Calculated properties

ZrSn2Te6 (No. 162) by LDA => atomic volume 30.2 Å^3/atom
NbMoRh2Pt2Zn2 (No. 21) by r²SCAN => atomic volume 14.6 Å^3/atom
CsCl-type PdIn, under uniaxial strain of -1.6% in the [110] direction by LDA => atomic volume 16.8 Å^3/atom
K2LiGaF6 (No. 225) by GGA-PBEsol => atomic volume 12.6 Å^3/atom
Ti3MoSi2 (No. 65) by PET-OMAD-S (machine-learned potential) => atomic volume 14.6 Å^3/atom
RbLiCl2 (No. 129), under uniaxial strain of +2.4% in the [001] direction by r²SCAN => atomic volume 26.5 Å^3/atom
BeO (No. 216), under biaxial strain of -1.5% in the (001) plane by GGA-PBEsol => atomic volume 6.8 Å^3/atom [expt.: unstrained BeO (P63mc): volume = 6.90 Å³/atom (diffraction)]
YSc5WO12 (No. 1), under biaxial strain of +2% in the (001) plane by PET-OMAD-S (machine-learned potential) => atomic volume 11.8 Å^3/atom
RuNi2Cu (P-6m2) by r²SCAN+rVV10 => atomic volume 11.5 Å^3/atom
MgCdZn2S3Se (No. 8) by LDA => atomic volume 21.4 Å^3/atom
BP (No. 187) by r²SCAN => atomic volume 10.4 Å^3/atom [expt.: BP (F-43m): volume = 11.77 Å³/atom (diffraction)]
MAX-phase Mo2GaC by HSE => atomic volume 13.1 Å^3/atom